First-principles data

We ran PET-OMAD-S (machine-learned potential) on CuPt2Sc (space group #123) (remark: without LO-TO splitting) and found that its highest phonon wavenumber at q = 0 (without LO–TO splitting) is 246 cm⁻¹.

We ran rVV10 on C20H16Br2 (space group #2) and found that its calculated minimum direct band gap is 2.953 eV.

When tetragonal CdCu2GeSe4 (ε_biax = +1% in the (001) plane) is calculated with PBEsol+D3(BJ), the total energy per atom referenced to zero strain is 0.812 meV atom⁻¹ and the average in-plane stress (tensile positive) is 0.664 GPa.

We ran AM05 on AuNaO2 (space group #63) and found that its directionally averaged hole effective mass (harmonic mean) is 2.058 mₑ.

We ran r2SCAN+SOC on AsBiGa2Sn4 (space group #39) (ε_biax = +2.4% in the (001) plane) and found that its electronic DOS in a window of about ±0.4 eV centered on the Fermi energy is 0.131 states/eV per atom.

We ran MACE-MPA-0 (machine-learned potential) on FeGePrSi (space group #38) (-3% axial strain along [001] at fixed cross-section) and found that its total energy per atom referenced to zero strain is 9.534 meV atom⁻¹ and its σ_uniaxial (tensile > 0) is -5.872 GPa.

We ran DFT-HSE06 on CaMgO10Ti4 (space group #38) and found that its calculated band gap is 4.66 eV.

We ran SCAN on alpha-MnO4S (-3.6% biaxial strain parallel to (001), zero out-of-plane strain) and found that its largest atomic spin magnetic moment is 4.589 μB. Measurements on unstrained MnO4S (Cmcm) find an ordered moment of 4.8 μB (for Mn, 4.2 K, neutron powder diffraction).

We ran DFT-HSE06 on Mo2Ta5 (space group #166) and found that its calculated band gap is 0.00 eV.

We ran rVV10+U on LaMnO6Sb (space group #149) (+2% biaxial strain parallel to (0001), zero out-of-plane strain) and found that its net magnetization is 0.33 μB/atom.

We ran rev-vdW-DF2 on S3Sb3ScTe3 (space group #6) (remark: doubtful: the gap is so narrow that the bands may be inverted) and found that its electron effective mass m* is 0.63 mₑ.

When O2Ti (space group #92) is calculated with DFT-PBEsol, the lowest zone-centre optic mode frequency (negative when imaginary) is 20.92 cm⁻¹, the average high-frequency dielectric constant is 3.226, the directionally averaged long-wavelength refractive index is 1.796 and the linear birefringence (e-ray index minus o-ray index) is 0.000. In the lab, O2Ti (P42/mnm) shows an electronic permittivity of 6.34 (average over crystal directions). In the lab, O2Ti (phase not stated) shows a refractive index of 2.9 (at 488 nm, 298 K) and a size of the birefringence of 0.287 (single crystal).

We ran DFT-PBEsol on GaAl3P4 (space group Pmm2) (-1.5% biaxial strain in the (100) plane) and found that its volume is 20.0 A^3/atom.

When Cu4MoPt5 (space group #123) is calculated with DFT-r2SCAN, the electronic DOS in a window of about ±0.2 eV centered on the Fermi energy is 0.696 states/eV per atom.

We ran mBEEF on La3Mn2O7 (space group #139) (remark: doubtful: it includes the strain energy of another functional's geometry) and found that its E_form is -3.04 eV per atom.

When Ca8InN4 (space group #166) is calculated with BLYP, the calculated band gap is 0.00 eV.